Simulation summary

- CaSnO3 (Cmcm): DFT (r2SCAN) dE_g/dP 53.0 meV/GPa, calculated volumetric deformation potential of the energy gap -7.85 eV, calculated direct band gap deformation potential ∂E$_{g}$,dir/∂ln V -7.85 eV, K 148 GPa; vs experimental value: CaSnO3 (Pnma): bulk modulus 167.2 GPa (powder, ultrasonic interferometry)